{"formula": "zinc-blende ZnTe", "case": "under 0.5 GPa", "xc": "GGA-PBEsol", "bulk elastic modulus [GPa]": 53, "experimental value": "ZnTe (F-43m) at ambient pressure: bulk modulus 51 GPa"}
{"formula": "GaBaSiH", "sg": "P3m1, #156", "xc": "GGA-PBEsol", "bulk elastic modulus [GPa]": 53}
{"formula": "zinc-blende AlP", "sg": "F-43m", "xc": "GGA-PBEsol", "bulk elastic modulus [GPa]": 87, "experimental value": "bulk modulus 95 GPa"}
{"formula": "rock-salt sodium fluoride", "xc": "PET-OMAD-S (machine-learned potential)", "bulk elastic modulus [GPa]": 46, "experimental value": "bulk modulus 49 GPa (polycrystal, 298 K)"}
{"formula": "Zn3In2", "sg": "R-3m", "xc": "PET-OMAD-S (machine-learned potential)", "bulk elastic modulus [GPa]": 51}
{"formula": "ordered Hf0.75Zr0.25C", "sg": "Pm-3m, #221", "xc": "PET-OMAD-S (machine-learned potential)", "bulk elastic modulus [GPa]": 223}
{"formula": "beta-lithium aluminide", "sg": "Fd-3m, #227", "xc": "GGA-PBEsol", "bulk elastic modulus [GPa]": 50}
{"formula": "Al2BSb3", "sg": "P3m1, #156", "xc": "GGA-PBEsol", "bulk elastic modulus [GPa]": 62}
{"formula": "K4ClF3", "sg": "Pm-3m, #221", "xc": "GGA-PBEsol", "bulk elastic modulus [GPa]": 27}
{"formula": "NaCl-type caesium bromide", "xc": "GGA-PBEsol", "bulk elastic modulus [GPa]": 13, "experimental value": "CsBr (Pm-3m): bulk modulus 15.92 GPa"}
{"formula": "MgZnO2", "sg": "P4/mmm", "case": "-1.2% biaxial strain in the (001) plane", "xc": "GGA-PBEsol", "bulk elastic modulus [GPa]": 184}
{"formula": "ordered AlP0.75As0.25", "sg": "P-4m2, #115", "xc": "GGA-PBEsol", "bulk elastic modulus [GPa]": 83}